formula; space group; system; method; remark; theoretical band gap Eg [eV]; observed
YAgSeTe; R-3m; -; r2SCAN0; -; 3.25; -
Mn2Sn; P-62m; spins alternating (0001) planes; DFT (r2SCAN); -; 0.00; -
Xe; #229; under 0.5 GPa pressure; DFT (LDA); -; 5.77; Xe (Fm-3m) at ambient pressure: band gap = 9.33 eV (limit of the j=3/2 exciton series)
CH6N4O4; #14; under 4 GPa pressure; DD-r2SCANH; doubtful: the step to a band edge, which was taken from another method's bands, may not hold here; 4.92; -
Ag2BeGeS4; #121; lattice parameters set to BeAg2SnS4 values; vdW-DF3-opt2; -; 0.40; -
Ga3PdNi2Mg3; #174; uniaxial [11-20] strain of +2%, laterally clamped; DFT (PBEsol); -; 0.00; -
MnMg2Cl6; #12; ferromagnetic; B3PW91; -; 4.92; -
Au2Rb2SeS5; #5; lattice parameters set to K2Au2SeS5 values; DFT (r2SCAN); -; 1.93; -